Simulation summary

According to r2SCAN, Na6Mn7O14 [R-3] has a largest local magnetic moment (spin contribution) of 3.780 Bohr magnetons. According to r2SCAN, PtSn4 [Ccce] (+3% uniaxial deformation along [001]) (remark: doubtful: the k-mesh, or the interpolation on it, may be too coarse) has an a-axis lattice constant of 6.418 Å and a lattice constant c of 6.652 Å. In experiments on PtSn4 (orthorhombic PtSn4, Ccce), a = 6.418, b = 11.366, c = 6.384 Å (Ccce setting, diffraction refinement, on the paper's own axes). According to PBEsol, alpha-quartz germanium dioxide [P3_221] has a lowest q = 0 optical phonon frequency ν_opt (minus sign if imaginary) of 120.3 cm⁻¹ and a direction-averaged optical dielectric constant of 3.176. Measurements on GeO2 (P42/mnm) find an electronic permittivity of 4.1 (in the basal plane). According to PBE, SbNi2AlO6 [R3] has a largest local magnetic moment (spin contribution) of 1.474 Bohr magnetons. According to vdW-DF-cx, wurtzite beryllium telluride (+0.75% (0001) biaxial strain) has a calculated energy gap of 2.7 eV. In experiments on unstrained BeTe (F-43m), the band gap is 2.8 eV. According to HSE06, TiSi3O8 [I-42d] (I-4 site ordering) has a calculated energy gap of 6.0 eV. According to vdW-DF-cx, MoReS3Te [P3m1] (remark: doubtful: it includes the strain energy of another functional's geometry) has a heat of formation of -0.5 eV atom⁻¹. According to LDA, Mg2Ge2N3Cl3 [R3] (ε_biax = +3.6% in the (10-10) plane, all other strains zero) has a calculated energy gap of 1.5 eV.